DFT results

formula  symmetry  case  theory  remark  volume [Å³/atom]  measured
LaThZn₄  Pmma  periodic 2/2 multilayer  PBEsol  -  20.9  -
In₃PAs₂  Imm2  -  SevenNet-l3i5 (machine-learned potential)  -  28.6  -
ordered Mo₀.₅W₀.₅SSe₀.₇₅Te₀.₂₅  Pm  periodic 1/1 multilayer  GFN1-xTB (tight binding)  doubtful: it relaxed to a cell whose proportions differ from the given one's by over 8%  18.1  -
NiPtPd₂Si₄  P1̄  periodic 2/2 multilayer  PBE  -  14.5  -
ordered Ba₀.₅Sr₀.₅TiO₃  P4/mmm  periodic 1/1 multilayer  PET-MAD-S 1.6+D3(BJ) (machine-learned potential)  -  12.2  -
Pb4C2SiGe  Pm  2 + 2 superlattice  PBEsol  -  24.2  -
cubic BaTiO3  Pm-3m  -  r²SCAN  -  12.8  volume 13.61 Å³/atom (diffraction)
ordered Rb₀.₅K₀.₅Cl  P4/mmm  periodic 1/1 multilayer  PET-OMAD-S (machine-learned potential)  -  27.7  -
hexagonal La2O3  P-3m1  -  r²SCAN  -  16.4  La2O3 (Ia-3): volume 18.62 Å³/atom (diffraction)
Sn2Ge2SeSTe2  Pm  2 + 2 superlattice  rev-vdW-DF2  -  27.6  -
rhombohedral bismuth  R3̄m  -  PET-MAD-S 1.6 (machine-learned potential)  -  36.8  volume 35.38 Å³/atom (diffraction)
NaAgO  P4/nmm  periodic 1/1 multilayer  PBEsol  -  14.5  NaAgO (I-4m2): volume 17.37 Å³/atom (diffraction)
yttrium oxychloride  P4/nmm  -  TPSS  -  16.9  volume 16.75 Å³/atom (diffraction)
ordered Al₀.₅Ga₀.₅N  P3m1  periodic 2/2 multilayer  PET-MAD-S 1.6 (machine-learned potential)  -  10.9  -
TaSbNb2C2S2  Pmn21  2 + 2 superlattice  AM05  -  14.4  -
AlInPBr  Pm  periodic 4/4 multilayer  revPBE+D3(BJ)  -  24.5  -